AlGaIn₂N₄ [Pm, monoclinic] by PET-OMAD-S (machine-learned potential) -> formation energy -0.5 eV/atom
Ga8Se5Te2S, sheet by DFT (PBEsol) -> electron effective mass 0.18 m_e
NbWS4 [Pm] by optB88-vdW -> computed band gap 0.0 eV
barium pernitride [C2/c, monoclinic], Zr at the Ba position (ZrBa), 12.5% Zr-doped by LAK -> density of states within about 0.4 eV of the Fermi level 0.524 states/eV per atom
Hf₂N₅Ti₂V [Imm2, orthorhombic] by SevenNet-l3i5 (machine-learned potential) -> volume 10 Å³/atom
rutile germanium dioxide, (100) face, d_slab = 11.1 Å by DFT (PBEsol) -> electron affinity 6.4 eV
1T-niobium disulfide, P at the S position (PS), (0001)-oriented, in-plane biaxial strain of +1%, 1 of 18 sites doped by PBE+D3(BJ) -> density of states within about 0.4 eV of the Fermi level 0.511 states/eV per atom
GaIn₃N₆Sc₂ [C2/m, monoclinic] by DFT (LDA) (remark: doubtful: it includes the strain energy of another functional's geometry) -> formation energy -0.8 eV/atom
ScCu2InO4 [C2/m], (010) surface, 8.1 Å film by MACE-MPA-0+D3(BJ) (machine-learned potential) -> surface energy 1.3 J/m2
silica, (001)-oriented film, approximately 9 Å thick by HSE06@PBE -> computed band gap 5.6 eV
palladium, (10-10)-oriented film, approximately 14 Å thick by PW91 -> density of states within about 0.2 eV of the Fermi level 2.135 states/eV per atom
AgGeHf [I4/mmm, tetragonal], neutral interstitial Hf (Hfᵢ), 30-atom supercell, referenced to the pure elements by PET-OMat-S (machine-learned potential) -> formation energy 3.1 eV
cubic GaS₈V₄ by DFT (r2SCAN) -> density of states within about 0.4 eV of the Fermi level 0.201 states/eV per atom, spin polarisation near the Fermi level -64.13 %, largest spin moment on one atom 1.295 μB [measured: GaS8V4 (R3m): ordered moment 0.3 μB (for V, the larger of two sites' moments, at 1.5 K, by neutron diffraction, on a powder)]
MgS₈Y₄Zn [F-43m, cubic], P at the S position (PS) (next to 1 Zn), 12.5% P-doped by PBE0 -> computed widest gap near the Fermi level 0.730 eV, computed gap between filled and empty levels 0.000 eV, net spin moment of the cell 1 μB, largest spin moment on one atom 0.337 μB
CsI₂In [P-3m1, trigonal] by DFT (r2SCAN) (remark: doubtful: it includes the strain energy of another functional's geometry) -> formation energy -1.2 eV/atom
CuLi₂MoO₈W [P1, triclinic] by DFT (PBE) (remark: doubtful) -> hole mass (harmonic mean over directions) 1.826 m_e
AuMn [Pm-3m, cubic], neutral antisite Mn on the Au sublattice (MnAu), supercell of 32 atoms by DFT (PBEsol) -> density of states within about 0.4 eV of the Fermi level 0.684 states/eV per atom, spin polarisation near the Fermi level -10.91 %, net spin moment of the cell 3.863 μB, largest spin moment on one atom 3.766 μB
Na2HF [P4/mmm] by PET-MAD-S 1.6 (machine-learned potential) -> bulk modulus 34 GPa
In₂SSe [P-3m1, trigonal] by PBE+D3(BJ) -> lattice constant a 3.945 Å, lattice constant c 16.39 Å, density 5.120 g/cm³, mean distance to the nearest neighbour 2.592 Å, mean spacing of the layers 8.197 Å
rock-salt InN [Fm-3m], (001) surface, 9.3 Å film by revPBE (remark: doubtful) -> density of states within about 0.2 eV of the Fermi level 0.055 states/eV per atom
InGa3Se2S2 [P3m1] by PBEsol+D3(BJ) -> hole mass (harmonic mean over directions) 0.265 m_e
CaSr [P4/mmm, tetragonal], neutral vacancy on the Ca sublattice (VCa), supercell of 32 atoms by DFT (PBEsol) -> density of states within about 0.4 eV of the Fermi level 1.264 states/eV per atom
carbon [Fd-3m, cubic], (110) face, 13.8 Å thick hydrogen-passivated film by DFT (r2SCAN) -> distance between the film's outermost nuclei other than H 12.55 Å, shortest distance between two atoms other than H 1.522 Å
Al₉NbTaTi [Cm, monoclinic] by DFT (PBE) -> density of states within about 0.4 eV of the Fermi level 0.274 states/eV per atom